First-principles data

When W2SeTe3 [Imm2] (Imm2 order with 36% unlike pairs) is calculated with r2SCAN+rVV10 (remark: doubtful: it includes the strain energy of another functional's geometry), the formation energy is -0.19 eV/atom.

When diamond-cubic Ge [Fd-3m] is calculated with PBE0, the calculated energy gap is 0.71 eV.

When InGaPAs [R3m] is calculated with WC, the calculated lowest direct band-gap energy E_dir is 0.265 eV.

We ran DFT (PBEsol) on SrS2 [I4/mmm] and found that its calculated energy gap is 1.43 eV. Experiment gives SrS2 (C2/c) a band gap of 2.47 eV (nanostructure, diffuse reflectance).

When ScRh6C2S2 [Pm] is calculated with DFT (PBE), the DOS within ~0.4 eV of E_F is 0.618 states/eV per atom.

When CrRuPt2Cd2 [R3m] is calculated with PET-OMat-S (machine-learned potential), the C44 is 15.97 GPa.

We ran GFN1-xTB (tight binding) on GaAl2As3 [Cm] and found that its V/N is 22.4 A^3/atom.

When ScVH2 [Pmmm] is calculated with DFT (PBEsol), the formation energy is -0.27 eV/atom.

When Pb5STe4 [I4/mmm] ((001) plane strained biaxially by +1.5%) is calculated with PET-OMat-S (machine-learned potential), the V/N is 34.7 A^3/atom.

When SrPbF4 [R-3m] is calculated with DFT-LDA, the V/N is 15.7 A^3/atom.

When LiHg2Si2 [P4/mbm] is calculated with r2SCAN meta-GGA, the DOS within ~0.2 eV of E_F is 0.361 states/eV per atom.

When Hg2SeTe [P3m1] (ε_[11-20] = -2.4%, uniaxial) is calculated with DFT-LDA, the total energy per atom referenced to zero strain is 2.159 meV per atom and the applied uniaxial stress (σ > 0 for tension) is -0.956 GPa.

We ran AM05 on Mn2CoNi [Pmmm] and found that its DOS within ~0.4 eV of E_F is 1.298 states/eV per atom and its max. atomic spin moment m_s is 2.148 μB.

When LaAlSi2O7 [C2] is calculated with MACE-MPA-0+D3(BJ) (machine-learned potential), the V/N is 11.6 A^3/atom.

When LiC [Immm] is calculated with DFT (PBEsol), the min. optical phonon freq. at Γ (imag. as negative) is 290.5 cm⁻¹, the ε_∞ (isotropic average) is 3.430 and the direction-averaged n(0) is 1.852.

We ran rev-vdW-DF2 on CdHg2ZnTe4 [Pmm2] (ε_[001] = -2.4%, uniaxial) and found that its V/N is 34.5 A^3/atom.

When CdZn3O4 [P3m1] is calculated with DFT-LDA, the min. optical phonon freq. at Γ (imag. as negative) is 44.02 cm⁻¹.

We ran PET-OMat-S (machine-learned potential) on NbWGeSi3 [Amm2] ((100) plane strained biaxially by +3.6%) and found that its total energy per atom referenced to zero strain is 50.13 meV per atom and its direction-averaged in-plane stress σ_ip (positive for tension) is 13.81 GPa.

When Cd3ZnSe4 [Cm] (biaxially strained by +2% in the (010) plane, cell otherwise fixed) is calculated with DFT (PBEsol), the calculated energy gap is 0.44 eV.

We ran DFT (PBE) on RuNi3Si2 [P-3m1] and found that its formation energy is -0.49 eV/atom.

We ran DFT (PBEsol) on a two-dimensional structure of GeTaVS6 (uniaxial ΔL/L_0 = +6% along the in-plane direction orthogonal to a shortest lattice vector) and found that its ionization energy is 5.64 eV.

When Zn4SSe2Te [Pmm2] is calculated with DFT (PBE), the average electron effective mass is 0.11 m_0.

We ran r2SCAN meta-GGA on PtNi7Ge7Si [Cm] (+1.6% biaxial strain in the (001) plane) (remark: doubtful) and found that its total energy per atom referenced to zero strain is 4.005 meV per atom.

We ran r2SCAN+rVV10 on MgSnS2 [P4/nmm] and found that its V/N is 26.0 A^3/atom.

We ran DFT (PBE) on TaWC2 [R-3m] and found that its DOS within ~0.2 eV of E_F is 0.367 states/eV per atom and its mean Fermi velocity ⟨v_F⟩ is 7.584 10⁵ m/s.

We ran DFT (PBEsol) on HfNbC2 [P4/mmm] and found that its C13 is 110.3 GPa, its C33 is 663.6 GPa, its C44 is 183.9 GPa, its Poisson's ratio (Voigt–Reuss–Hill average) is 0.203, its longitudinal wave speed c_L in a polycrystal is 7.347 km/s and its S-wave velocity of the polycrystalline material is 4.483 km/s.

We ran Tersoff (force field) on Ge3Si [P-6m2] (ε_[0001] = -3%, uniaxial) and found that its V/N is 21.5 A^3/atom.

When Zr4CoIr3Sb4 [P-43m] is calculated with DFT (PBEsol), the average electron effective mass is 2.02 m_0.

When LaYLu2O6 [R32] is calculated with vdW-DF-C09 (remark: doubtful: it includes the strain energy of another functional's geometry), the formation energy is -3.80 eV/atom.

We ran DFT (PBEsol) on NaAs [P4/mmm] and found that its crystallographic density D_x is 4.113 g cm⁻³, its average nearest-neighbor distance is 2.964 Å, its lattice parameter a is 2.964 Å, its unit-cell edge length c is 4.499 Å and its average distance from the As site to its 12 nearest neighbors is 3.038 Å.

We ran HSE06 hybrid DFT on TiSn3S8 [R-3m] (ε_[1-100] = -1%, uniaxial) and found that its calculated energy gap is 1.36 eV.

We ran r2SCAN meta-GGA on YTlNi6O8 [Pm-3] and found that its max. atomic spin moment m_s is 1.070 μB.